| compound | symmetry | case | expt. | functional | remark | top zone-centre optical mode [cm⁻¹] |
|---|---|---|---|---|---|---|
| AgInCl4 | R-3m, No. 166 | - | - | PET-OMat-S+D3(BJ) (machine-learned potential) | without LO-TO splitting | 347 |
| PbGe3 | P-6m2, No. 187 | - | - | PET-OMat-S (machine-learned potential) | without LO-TO splitting | 246 |
| ordered SnSe0.5Te0.5 | P4/mmm, No. 123 | at the lattice parameters of Ge2SeTe | - | DFT (PBEsol) | without LO-TO splitting | 171 |
| Ru6GaSn | P-6m2, No. 187 | - | - | SevenNet-l3i5 (machine-learned potential) | without LO-TO splitting | 217 |
| HfTa4W2C7 | R3m | - | - | PET-OMat-S (machine-learned potential) | without LO-TO splitting | 676 |
| InGa3As4 | Amm2 | +4.5% biaxial strain in the (001) plane | - | DFT (r2SCAN) | without LO-TO splitting | 239 |
| ZrS3 | P21/m | - | highest zone-centre phonon 530 cm⁻¹ (Raman) | GFN1-xTB (tight binding) | doubtful: it relaxed to a cell whose proportions differ from the given one's by over 8%; without LO-TO splitting | 478 |
| 1T-tantalum diselenide | - | - | - | DFT-LDA | without LO-TO splitting | 271 |
| ordered InGa0.5Al0.5O3 | Cm, No. 8 | - | - | DFT (PBEsol) | without LO-TO splitting | 741 |
| L12 Ni3Au | - | - | - | DFT (PBEsol) | without LO-TO splitting | 259 |
| Pb2CGe | P3m1, No. 156 | - | - | PET-OMAD-S (machine-learned potential) | without LO-TO splitting | 431 |
| ordered In0.5Ga0.5Te | I4/mcm, No. 140 | (001)-plane biaxial strain: +2.4% | - | DFT (r2SCAN) | without LO-TO splitting | 222 |
| K2ClBr | R-3m | - | - | DFT (PBE) | without LO-TO splitting | 144 |
| Hf4AlN3 | P6_3/mmc, No. 194 | - | - | PET-MAD-S 1.6 (machine-learned potential) | without LO-TO splitting | 543 |
| GaAl2PAs2 | P3m1 | +0.75% uniaxial strain along [0001] | - | DFT (PBE) | without LO-TO splitting | 396 |
| SnCuO2 | P4mm, No. 99 | - | - | vdW-DF-cx | doubtful: it relaxed to a cell whose proportions differ from the given one's by over 8%; without LO-TO splitting | 515 |